{"formula": "boron nitride (BN)", "sg": "#187", "xc": "rev-vdW-DF2", "cell parameter a [angstrom]": 2.512, "theoretical density [g/cm^3]": 2.312, "mean nearest-neighbor separation [angstrom]": 1.450, "average interlayer distance d [angstrom]": 3.261, "lab value": "a = 2.504, c = 6.674 Å (α-BN, graphite type); BN (cubic, zincblende, F-43m): density = 3.48 g/cm³ (theoretical density)"}
{"formula": "MoPI", "sg": "P63mc", "case": "sheet, 1 layer", "xc": "PBE+D3(BJ)", "remark": "doubtful", "D(E) averaged from about 0.2 eV below to about 0.2 eV above E_F [states/eV per atom]": 0.530}
{"formula": "O₄SnTi", "sg": "#14", "xc": "DFT (PBE)", "remark": "doubtful", "hole eff. mass (directional harmonic avg.) [m_0]": 0.914}
{"formula": "SSe₅Sn₃", "sg": "#146", "xc": "r²SCAN+D3(BJ)", "remark": "doubtful: it includes the strain energy of another functional's geometry", "excess enthalpy over a mechanical mixture of P3̄m1 SnS₂ and P3̄m1 SnSe₂ [meV/atom]": 3.362}
{"formula": "C₃NbTaTi", "sg": "#107", "case": "neutral antisite titanium on the niobium sublattice, 30-atom supercell, elemental reference states", "xc": "DFT (PBE)", "E_form [eV]": -0.67}
{"formula": "BiSbTe₃", "sg": "#10", "xc": "r²SCAN+D4", "remark": "doubtful: the gap is so narrow that the bands may be inverted", "m_e* [m_0]": 0.09}
{"formula": "As₃Nb₄P", "sg": "#5", "xc": "DFT (PBE)", "average bond length from Nb to its 6 closest atoms [angstrom]": 2.613}
{"formula": "As₂Cu₄Sr(101̄0) surface", "sg": "#166", "case": "film thickness 3.6 Å", "xc": "DFT (PBE)", "mean nearest-neighbor separation [angstrom]": 2.473, "slab thickness d between the centres of the outermost atoms [angstrom]": 3.668, "shortest interatomic distance d_min [angstrom]": 2.328}
{"formula": "AlGaP₂(100) surface", "sg": "#31", "case": "film thickness 5.8 Å", "xc": "DFT-LDA", "IP [eV]": 5.88}
{"formula": "NbO₅Ta(010) surface", "sg": "#8", "case": "film thickness 7.7 Å", "xc": "DFT (PBE)", "surface energy σ [J/m^2]": 0.60}
{"formula": "lithium bromide (LiBr)", "sg": "#139", "case": "neutral bromine monovacancy, +2% biaxial (001) strain, 32-atom supercell, Br-rich conditions", "xc": "MACE-MPA-0+D3(BJ) (machine-learned potential)", "E_form [eV]": 3.31}
{"formula": "CaGa₃Si(100) surface", "sg": "#107", "case": "film thickness 9.0 Å", "xc": "DFT (PBE)", "surface energy σ [J/m^2]": 0.50}
{"formula": "Nb2W3", "sg": "Fmmm", "xc": "DFT (PBE)", "D(E) averaged from about 0.4 eV below to about 0.4 eV above E_F [states/eV per atom]": 0.556}
{"formula": "Li₄NbO₁₂Ta₃", "sg": "#146", "xc": "DFT (r2SCAN)", "theoretical density [g/cm^3]": 6.745, "mean nearest-neighbor separation [angstrom]": 1.934, "cell parameter a [angstrom]": 5.136, "lattice constant c [angstrom]": 27.66, "average bond length from Nb to its 6 closest atoms [angstrom]": 1.996, "average bond length from Ta to its 6 closest atoms [angstrom]": 1.997}
{"formula": "As₄Ga₃In", "sg": "#38", "case": "tin atom occupying an indium lattice site, 1 of 4 replaced", "xc": "PET-OMat-S+D3(BJ) (machine-learned potential)", "substitution energy E_sub [eV]": 0.37}
{"formula": "HSi", "sg": "#164", "case": "antimony atom occupying a silicon lattice site, 1 of 18 replaced", "xc": "DFT-LDA", "remark": "doubtful: it relaxed to a cell whose proportions differ from the given one's by over 8%", "total spin moment per cell [Bohr magnetons]": 0.000, "maximum site-projected spin moment [Bohr magnetons]": 0.000}
{"formula": "3R-tungsten disulphide", "sg": "#160", "case": "nanosheet, 5-layer-thick film", "xc": "PET-MAD-S 1.6+D3(BJ) (machine-learned potential)", "cleaving energy [J/m^2]": 0.56}
{"formula": "PdPt₃Si₄", "sg": "#6", "case": "arsenic atom occupying a silicon lattice site (site 3 of 4), 1 of 16 replaced", "xc": "DFT (PBEsol)", "substitution energy E_sub [eV]": 1.19}
{"formula": "CoNi₂Si₆(112̄0) surface", "sg": "#164", "case": "film thickness 5.6 Å", "xc": "PET-OMat-S (machine-learned potential)", "surface energy σ [J/m^2]": 1.44}
{"formula": "C₇Si", "sg": "#38", "xc": "GFN1-xTB (tight binding)", "atomic volume [Å³ per atom]": 7.0}
{"formula": "VP", "case": "(10-10) film, about 8 Å thick, with As for the outermost P", "xc": "DFT (PBEsol)", "remark": "doubtful", "magnetic moment [μB per atom]": 0.15}
{"formula": "CSi₄", "sg": "#119", "xc": "DFT (PBEsol)", "formation energy [eV/atom]": 0.24}
{"formula": "Ag₂NiPd", "sg": "#47", "xc": "DFT (PBE)", "cell parameter a [angstrom]": 2.800, "lattice parameter b [angstrom]": 3.939, "lattice constant c [angstrom]": 5.592, "theoretical density [g/cm^3]": 10.25, "mean nearest-neighbor separation [angstrom]": 2.744, "shortest interatomic distance d_min [angstrom]": 2.706}
{"formula": "Ge₃O₁₆SiSn₄", "sg": "#25", "xc": "DFT (PBE)", "hole eff. mass (directional harmonic avg.) [m_0]": 1.482, "excess enthalpy over a mechanical mixture of I41md SnGeO₄ and I41md SnSiO₄ [meV/atom]": 4.180}
{"formula": "BiGeSbTe₄", "case": "nanosheet", "xc": "PBE0@PBE", "remark": "doubtful", "electron affinity χ [eV]": 4.23}
{"formula": "HfLa₄O₁₄Zr₃", "sg": "#166", "xc": "HSEsol", "calculated largest gap near E_F [eV]": 5.553, "calculated highest occupied to lowest unoccupied eigenvalue gap [eV]": 5.553}
{"formula": "I₄NiPb", "sg": "#12", "xc": "DFT-LDA", "maximum site-projected spin moment [Bohr magnetons]": 1.170}
{"formula": "α-cristobalite-like CO2", "sg": "P41212", "case": "(001) surface, 4.2 Å film", "xc": "PBE+D4", "remark": "doubtful: it includes the strain energy of another functional's geometry", "surface energy σ [J/m^2]": -0.45}
{"formula": "CdS₃Se₃Zn₅", "sg": "#156", "xc": "MS2", "calculated largest gap near E_F [eV]": 1.178, "calculated highest occupied to lowest unoccupied eigenvalue gap [eV]": 1.178}
{"formula": "W2MoSi6", "sg": "C222", "case": "(001) surface, 6.6 Å film", "xc": "SCAN", "electron work function [eV]": 4.33}
{"formula": "B11 AgTi", "xc": "DFT (PBEsol)", "atomic volume [Å³ per atom]": 16.6, "lab value": "AgTi (P4/mmm): volume = 17.17 Å³/atom (diffraction)"}
{"formula": "BeZn2SSe2", "sg": "P3m1", "case": "(11-20) surface, 5.7 Å film", "xc": "SevenNet-0 (machine-learned potential)", "surface energy σ [J/m^2]": 0.24}